Experiment gives CsCu2Br3 (Cmcm) a volume of 29.52 Å³/atom (diffraction). We ran WC on CsCu2Br3 (cesium copper bromide) (Cmcm) (remark: doubtful: it relaxed to a cell whose proportions differ from the given one's by over 8%) and found that its volume per atom is 28.1 A^3/atom.
When rock-salt ScN (Fm-3m) (+2% biaxial strain in the (001) plane) is calculated with revTPSS, the energy relative to the unstrained structure is 11.95 meV per atom and the mean biaxial stress (tension positive) is 8.349 GPa.
We ran DFT (PBEsol) on PbSnSeTe (R3m) and found that its volume per atom is 29.7 A^3/atom.
When NbAs (I41md) is measured, the Debye temperature is 450 K (Weyl semimetal phase, single crystal, calorimetric, thermal relaxation calorimetry). When NbAs (I41md) is calculated with DFT (PBEsol), the elastic constant C44 is 91.98 GPa, the Poisson's ratio (Hill) is 0.273, the aggregate compressional wave velocity V_P is 6.129 km s⁻¹, the transverse sound velocity v_t of the polycrystalline aggregate is 3.424 km s⁻¹ and the Debye temperature from elastic wave velocities is 439.6 K.
When Ti2SiGe3 (C2) (+0.5% uniaxial strain along [001]) is calculated with DFT (PBE), the calculated band gap is 0.00 eV.
When CuNiF4 (copper nickel fluoride) (Cmmm) (+3% [100] uniaxial strain, lateral dimensions fixed) is calculated with DFT (PBE) (remark: doubtful), the calculated band gap is 0.00 eV.
In experiments on BaSnO3 (Pm-3m), the longitudinal speed of sound is 6373 m/s (cubic, ceramic, ultrasonic pulse-echo), the transverse speed of sound is 3333 m/s (cubic perovskite) and the Debye temperature is 497 K (cubic, single crystal, calorimetric, undoped, flux-grown, specific heat). We ran MACE-MPA-0+D3(BJ) (machine-learned potential) on cubic BaSnO3 (Pm-3m) (started as Pm-3m) and found that its aggregate compressional wave velocity V_P is 6.050 km s⁻¹, its transverse sound velocity v_t of the polycrystalline aggregate is 3.530 km s⁻¹ and its Debye temperature from elastic wave velocities is 479.4 K.
In the lab, unstrained TiO2 (anatase, I41/amd) shows a hole mass of 0.8 m_e. When TiO2 (Pnma) (+3% biaxial strain in the (001) plane, other dimensions held) is calculated with GFN1-xTB (tight binding) (remark: doubtful: it relaxed to a cell whose proportions differ from the given one's by over 8%), the harmonic mean of the directional hole effective masses is 1.387 m0, the energy relative to the unstrained structure is 15.63 meV per atom and the mean biaxial stress (tension positive) is 5.215 GPa.
When Ba0.5Sr0.5TiO3 (alloy, Pm-3m) is measured, the optical gap is 3.05 eV (film, spin-coated at 5500 rpm on Si, annealed at 850 C, Tauc plot from reflectance). We ran r2SCANh on BaSrTi2O6 (Pm) and found that its calculated band gap is 3.22 eV.
When KAlNb2O6 (potassium aluminum niobium oxide) (I-42m) is calculated with SevenNet-0 (machine-learned potential) (remark: without LO-TO splitting), the top zone-centre optical mode is 715 cm-1.
When BaCuPbO4 (barium copper lead oxide) (I4mm) is calculated with DFT (PBEsol), the density of states N(E) averaged over approximately E_F ± 0.2 eV is 0.380 states/eV per atom.
When Cd5S4Se (R3m) is calculated with DFT (PBE), the conduction-band effective mass is 0.10 m0.
We ran Tersoff (force field) on Ge5Si (Imm2) (-2% [100] uniaxial strain) (remark: without LO-TO splitting) and found that its top zone-centre optical mode is 431 cm-1.
When Al3SbAs2 (P3m1) (keeping the Ga3SbAs2 lattice) is calculated with DFT (PBE), the calculated band gap is 0.57 eV.
We ran DFT (PBEsol) on intermetallic Pt3Pd5 (Cmm2) ((001) in-plane biaxial strain of +2%, no out-of-plane cell relaxation) and found that its average nearest-neighbor distance is 2.738 Å, its shortest Pd–neighbor distance in the first coordination shell is 2.732 Å and its maximum distance from Pd to its first-shell neighbors is 2.802 Å.
When W2NbMoGe2Si6 (Pm) (-1% isotropic strain within the (001) plane) is calculated with DFT (PBEsol), the a-axis lattice constant is 6.422 Å, the lattice parameter b is 3.202 Å, the unit-cell parameter c is 8.035 Å, the mass density is 8.746 g cm⁻³, the average nearest-neighbor distance is 2.607 Å and the shortest W–neighbor distance in the first coordination shell is 2.594 Å.
When a sheet of WReS4 (+1% biaxial strain in its plane) is calculated with DFT (LDA), the work function is 4.54 eV.
We ran DFT (r2SCAN) on SnSiO4 (Pmn21) and found that its a-axis lattice constant is 2.958 Å, its lattice parameter b is 9.071 Å, its unit-cell parameter c is 4.423 Å, its mass density is 5.899 g cm⁻³ and its average nearest-neighbor distance is 1.856 Å.
When InAlO3 (indium aluminum oxide) (P63/mmc) (+0.75% isotropic strain within the (0001) plane) is calculated with DFT (r2SCAN), the calculated band gap is 2.94 eV.
When SnHf3Ge4 (tin hafnium germanide) (P-43m) is calculated with DFT (PBEsol), the heat of formation is 0.42 eV per atom.
We ran PBE+D3(BJ) on WPF (P-6m2) and found that its heat of formation is -0.37 eV per atom.
When TiNbAlC (titanium niobium aluminum carbide) (P-6m2) is calculated with DFT (PBEsol), the a-axis lattice constant is 3.051 Å, the unit-cell parameter c is 13.80 Å, the mass density is 5.369 g cm⁻³ and the average nearest-neighbor distance is 2.304 Å.
We ran WC on TiMoCu (F-43m) and found that its density of states N(E) averaged over approximately E_F ± 0.2 eV is 1.401 states/eV per atom, its avg. Fermi velocity v_F is 1.878 10⁵ m/s, its spin polarization near the Fermi level is -6.41 % and its largest on-site spin moment is 1.005 μB.
As measured, Si0.5Ge0.5 (diamond-type random alloy, Fd-3m) has a highest zone-centre phonon of 490 cm⁻¹ (film, 300 K, Raman scattering). When SiGe (Amm2) is calculated with GFN1-xTB (tight binding) (remark: without LO-TO splitting), the top zone-centre optical mode is 407 cm-1.
We ran rSCAN on Ti2AlS4 (titanium aluminum sulfide) (Fd-3m) (P = 9 GPa) and found that its density of states N(E) averaged over approximately E_F ± 0.4 eV is 0.615 states/eV per atom.
When MnHfO3 (R-3) is calculated with hybrid DFT (HSE06), the net magnetization is 0.00 Bohr magnetons per atom.
We ran revTPSS on SbFeO3 (R3m) and found that its conduction-band effective mass is 2.50 m0.
We ran DFT (PBEsol) on Cd2MnTe3 (Cm) (+3% uniaxial strain along [010]) and found that its conduction-band effective mass is 0.13 m0.
We ran DFT (PBEsol) on L10 PdFe (P4/mmm) ((110)-layered antiferromagnetic order) (remark: doubtful) and found that its density of states N(E) averaged over approximately E_F ± 0.4 eV is 1.649 states/eV per atom.
When BaAu5 (P6/mmm) is measured, the volume is 21.23 Å³/atom (diffraction). When intermetallic BaAu5 (P6/mmm) is calculated with r2SCAN+D3(BJ), the volume per atom is 21.9 A^3/atom.
We ran PET-MAD-S 1.6 (machine-learned potential) on Ta2NbWO8 (tantalum niobium tungsten oxide) (Imm2) (+0.8% isotropic strain within the (001) plane) and found that its energy relative to the unstrained structure is 1.869 meV per atom and its mean biaxial stress (tension positive) is 3.259 GPa.
We ran DFT (PBEsol) on In2GaAlO6 (indium gallium aluminum oxide) (P-6m2) and found that its elastic constant C33 is 298.1 GPa, its elastic constant C44 is 101.9 GPa, its Poisson's ratio (Hill) is 0.311, its aggregate compressional wave velocity V_P is 6.961 km s⁻¹, its transverse sound velocity v_t of the polycrystalline aggregate is 3.646 km s⁻¹ and its Debye temperature from elastic wave velocities is 541.7 K.